At the DFT (LDA) level, InTe (space group Fm-3m) shows a mean atomic volume of 28.1 Å3/atom. In experiments on InTe (Fm-3m), the volume is 29.22 Å³/atom (diffraction).
According to DFT-PBEsol, Al$_{2}$GaP$_{2}$As (space group I$\bar{4}$m2) has a lowest optical-branch frequency at the BZ center (negative for an imaginary mode) of 90.62 1/cm, a mean clamped-ion dielectric constant of 9.565, a κ$_{l}$,avg (300 K) of 37.52 W/(m·K), a κ$_{L}$ (⊥ c, 300 K) of 42.15 W/(m·K), a mean κ$_{lat}$ of the monoisotopic crystal at T = 300 K of 38.27 W/(m·K) and a n$_{∞}$ (orientational average) of 3.093.
At the PET-OMat-S (machine-learned potential) level, rock-salt SrSe (at 2 GPa) shows a mean atomic volume of 29.9 Å3/atom. In the lab, SrSe (Fm-3m) at ambient pressure shows a volume of 30.23 Å³/atom (diffraction).
At the DFT-PBE level, ZnSe (remark: without LO-TO splitting) shows a highest Γ-point phonon frequency of 195 1/cm. In the lab, it shows a highest zone-centre phonon of 205 cm⁻¹ (zinc blende, powder, 300 K, Raman scattering).